crystal  space group  case  lab value  method  remark  V/N [Å3/atom]
galena (PbS)  Fm-3m  +0.75% uniaxial strain along [001]  unstrained PbS (Fm-3m): volume = 25.86 Å³/atom (120 K, diffraction)  DFT-PBEsol  -  26
Co2 Pd1  P6_3/mmc  -  -  DFT-PBE  -  13
LiCrOS  P3m1  -  -  PET-OMat-S (machine-learned potential)  not the ground state  13
Nb1 Si4 Zr3  Pmmm  -  -  PET-OMat-S (machine-learned potential)  -  18
BaMn2As2  I4/mmm  -  -  DFT-PBE  not the ground state  20
N4 Nb1 Ti1 V2  P3m1  ε_biax = -3% in the (0001) plane  -  DFT-PBEsol  -  10
Al2 Ni3 Ti3  Pm  ε_biax = +2% in the (001) plane  -  DFT-PBEsol  -  14
TiW2Ta2  Cm  -1.2% uniaxial strain along [001]  -  PET-OMat-S (machine-learned potential)  -  17
Cd1 Pb1 Te2  P3m1  -  -  DFT-PBE  -  42
FeOCl  P2/c  -  FeOCl (Pmmn): volume = 16.47 Å³/atom (diffraction)  rev-vdW-DF2  -  16
monoclinic bismuth(III) oxide  -  ε_biax = -3% in the (010) plane  unstrained Bi2O3 (P21/c): volume = 16.51 Å³/atom (diffraction)  DFT-PBEsol  -  16
Al2 La1 O6 Y1  R32  ε_biax = +0.5% in the (0001) plane  -  MACE-MPA-0 (machine-learned potential)  -  11
cubic AgIn5S8  -  ε_biax = +1% in the (001) plane  -  SevenNet-0 (machine-learned potential)  -  24
Na2O  Pn-3m  -  Na2O (Fm-3m): volume = 14.25 Å³/atom (diffraction)  DFT-r2SCAN  -  21
Mg1 Te2 Zn1  P3m1  -  -  PBE+D3  -  31
Al3 Cu4 Pt1 Ru4  Cm  -  -  MACE-MPA-0 (machine-learned potential)  -  13
C1 Hf1 Mo2 N2  P-3m1  -  -  DFT-PBEsol  -  10
ScAlO3 (scandium aluminate)  R3c  ε_biax = +0.8% in the (0001) plane  unstrained ScAlO3 (Pnma): volume = 9.30 Å³/atom (283 K, diffraction)  rigid-ion Morse (force field)  -  10
cubic K2SiF6  Fm-3m  -1.5% uniaxial strain along [111]  unstrained K2SiF6 (Fm-3m): volume = 14.99 Å³/atom (diffraction)  MACE-MPA-0 (machine-learned potential)  -  16
AgCuAs2S2  Pmn21  -1% uniaxial strain along [100]  -  PBE+D3  -  21
hexagonal Ni2In  -  at p = 2 GPa  Ni2In (P63/mmc) at ambient pressure: volume = 13.56 Å³/atom (diffraction)  DFT (LDA)  -  13
Al1 Cd1 S4 Sb1  I-4  at p = 1.5 GPa  -  PET-OMat-S (machine-learned potential)  -  25
Hf3ZrO8  P2/m  -  -  DFT-PBEsol  -  12
alpha-titanium  -  -  volume = 17.66 Å³/atom (diffraction)  SevenNet-l3i5 (machine-learned potential)  -  17
Al3 B1 Sb4  Pmm2  at p = 1.5 GPa  -  optB88-vdW  -  26
CsMgF3 (cesium magnesium fluoride)  Pm-3m  under uniaxial strain of +3% in the [111] direction  -  MACE-MPA-0 (machine-learned potential)  -  16
Cd1 Pb1 S2  R3m  -  -  DFT (LDA)  -  28
Ti3Pt3GeSi2  P-62m  +2% biaxial strain in the (0001) plane  -  PET-OMat-S (machine-learned potential)  -  16
B1 potassium fluoride  -  -  volume = 19.11 Å³/atom (diffraction)  MACE-MPA-0 (machine-learned potential)  -  20
Cd2 Cl1 P1  P3m1  -  -  optB88-vdW  -  28
Al1 Ga2 Lu1 O6  Cm  -  -  MACE-MPA-0 (machine-learned potential)  -  12
Cd1 S1 Se1 Zn1  P3m1  ε_biax = -3% in the (0001) plane  -  Stillinger-Weber (force field)  -  23